DFT results

tetragonal ZrGa3 (I4/mmm) by r²SCAN → volume 17.1 A^3/atom
tetragonal CaZrSb (I4/mmm) by r2SCAN+rVV10 → volume 26.6 A^3/atom
orthorhombic LuBeAlO4 (Pnma) by GGA-PBEsol → volume 10.1 A^3/atom
Tl2ThTe3 (C2/m) by r2SCAN+rVV10 → volume 36.9 A^3/atom
cubic VW (Pm-3m) by GGA-PBEsol → volume 14.2 A^3/atom
Lu2UHfO8 (I-4) by HSE → volume 11.8 A^3/atom
monoclinic Y3InSe5 (P21/m) by r2SCAN+rVV10 → volume 28.1 A^3/atom
Zn(OH)Cl (Pbca) by r²SCAN → volume 13.6 A^3/atom
trigonal KNbTeO6 (P312) by r²SCAN → volume 15.9 A^3/atom
triclinic Nb3VO6(SO4)4 (P1) by r2SCAN+rVV10 → volume 12.7 A^3/atom
rhombohedral Pa2CCl (R-3m) by r2SCAN+rVV10 → volume 18.5 A^3/atom
tetragonal Mg2Ti3Pt23 (P4/mmm) by r²SCAN → volume 15.1 A^3/atom
LiInI2 (I-42d) by HSE06+D3 → volume 35.5 A^3/atom
orthorhombic ZnTaNbO6 (Pbcn) by r²SCAN → volume 11.3 A^3/atom
Cs2AgTaTe4 (Fddd) by r²SCAN → volume 42.4 A^3/atom
monoclinic LiBa24Sb6I29 (Cm) by r²SCAN → volume 51.8 A^3/atom
orthorhombic Rb2TiO3 (Cmcm) by r²SCAN → volume 20.9 A^3/atom
Cs2NaGdHF5 (Amm2) by r²SCAN → volume 18.9 A^3/atom
rhombohedral TlGdSe2 (R-3m) by r²SCAN → volume 29.7 A^3/atom
orthorhombic Rb2Te3 (Immm) by r2SCAN+rVV10 → volume 39.0 A^3/atom [experiment: Rb2Te3 (Pnma): volume = 40.83 Å³/atom (diffraction)]
monoclinic Cu4Si4As4SeS3 (Pm) by HSE → volume 19.7 A^3/atom
Co8Ga7Ge5 (P3m1) by r²SCAN → volume 13.3 A^3/atom
monoclinic HeTi8O16 (Cm) by r²SCAN → volume 11.2 A^3/atom
trigonal KMgSnSbO6 (P-3) by r2SCAN+rVV10 → volume 13.3 A^3/atom
triclinic NaMgAl13Te20 (P1) by r2SCAN+rVV10 → volume 31.7 A^3/atom
rhombohedral Ba2As (R-3m) by vdW-DF-cx → volume 50.1 A^3/atom [experiment: Ba2As (I4/mmm): volume = 38.07 Å³/atom (diffraction)]
tetragonal K2CuAlF6 (I4/mmm) by r2SCAN+rVV10 → volume 13.1 A^3/atom
rhombohedral In8Ga24BiP31 (R3m) by HSEsol → volume 21.4 A^3/atom
monoclinic ScNb2O6 (P21/c) by r²SCAN → volume 11.9 A^3/atom
cubic Ba8S7 (Fm-3m) by HSE → volume 35.3 A^3/atom
Be2FeAl3O8 (P21/m) by r2SCAN+U → volume 8.5 A^3/atom
monoclinic UO2Cl2·H2O (P21/m) by r2SCAN+rVV10 → volume 16.8 A^3/atom